With B1WC, we obtain for AlCoVLi [No. 216] (+2.4% biaxial strain in the (001) plane) an atomic volume of 12 A^3/atom. Calculations on CsCl-type InRh (-1.6% biaxial strain in the (110) plane) with DFT (r2SCAN) yield an atomic volume of 16 A^3/atom. Experimentally, unstrained InRh (Pm-3m) has a volume of 16.32 Å³/atom (diffraction). Calculations on Mg4CsAs3 [No. 123] with DFT (r2SCAN) yield an atomic volume of 27 A^3/atom. With PET-MAD-S 1.6 (machine-learned potential), we obtain for SnZnAg2S3Se [No. 1] an atomic volume of 24 A^3/atom. Calculations on GeS2 [I-42d] with DFT-PBEsol yield an atomic volume of 23 A^3/atom. As measured, it has a volume of 22.88 Å³/atom (diffraction). With DFT (r2SCAN), we obtain for Fe3Co2 [No. 12] an atomic volume of 11 A^3/atom. With DFT (r2SCAN), we obtain for arsenopyrite-type FeAsTe an atomic volume of 18 A^3/atom. With SevenNet-l3i5 (machine-learned potential), we obtain for PbMgBiH [P4/nmm] an atomic volume of 24 A^3/atom. Calculations on Ca3SbIBr2 [P4/mmm] with optB88-vdW yield an atomic volume of 33 A^3/atom. Calculations on AlZnCsF6 [No. 149] with r²SCAN+SOC yield an atomic volume of 17 A^3/atom. With DFT (r2SCAN), we obtain for Ba4PBiO [No. 107] an atomic volume of 35 A^3/atom. Calculations on Ta2Ir [I4/mmm] with optPBE-vdW yield an atomic volume of 17 A^3/atom.